ordered Zr0.5Ti0.5O2(001) slab in #12, 7.2 Å thick film
functional: GGA-PBEsol
theoretical VBM–CBM gap: 2.92 eV
observed: bulk Zr0.5Ti0.5O2 (alloy, Pbcn): band gap 3.65 eV (diffuse reflectance at room temperature)

CuPt-ordered In0.5Ga0.5As(11-20) slab, 8.3 Å thick film
functional: HSE06 hybrid DFT
theoretical VBM–CBM gap: 1.72 eV
observed: bulk In0.5Ga0.5As (alloy, F-43m): band gap 0.81 eV

Ga4AlSb5 in Imm2
functional: PBE0@PBE
theoretical VBM–CBM gap: 1.43 eV
observed: Al0.2Ga0.8Sb (alloy, F-43m): band gap 0.94 eV (300 K, cast ingot, p-type 8.6e17 to 2.8e18 cm-3, optical)

SiO2, thin (0001)-oriented layer, thickness: approx. 9 Å
functional: GGA-PBE
theoretical VBM–CBM gap: 3.60 eV

AlCuCo(110) slab in #216, 9.8 Å thick film
functional: GGA-PBEsol
theoretical VBM–CBM gap: 0.00 eV

Au(110) slab in #225, 10.1 Å thick film
functional: GGA-PBEsol
theoretical VBM–CBM gap: 0.00 eV
observed: bulk Au (Fm-3m): band gap 0 eV (a metal, no gap)

ilmenite-type MgSnO3 in R-3
functional: HSE06@PBE
theoretical VBM–CBM gap: 4.62 eV
observed: MgSnO3 (phase not stated): optical gap 3.38 eV (film, direct allowed, spray-deposited from 1:1 Mg:Sn solution, annealed at 500 C, Tauc plot)

Ta2W in Fmmm, (100) surface, 8.1 Å film
functional: GGA-PBEsol
theoretical VBM–CBM gap: 0.00 eV

WSSe in #156, atomically thin sheet, 1 layer thick
functional: PBE+D3(BJ)
theoretical VBM–CBM gap: 1.79 eV
observed: WSSe (P3m1): optical gap 1.89 eV (film, 1 layer, 4 K, reflectance contrast and photoluminescence)

Sb2O3(001) slab in #56, 10.8 Å thick film
functional: GGA-PBEsol
theoretical VBM–CBM gap: 1.87 eV
observed: bulk Sb2O3 (Pccn): band gap 3.32 eV (powder, UV-Vis diffuse reflectance)

ordered KCl0.5Br0.5(11-20) slab in #166, 4.5 Å thick film
functional: HSE06@PBE
theoretical VBM–CBM gap: 5.39 eV

NiPd2IrSi2(11-20) slab in #156, 4.0 Å thick film
functional: r2SCAN meta-GGA
theoretical VBM–CBM gap: 0.00 eV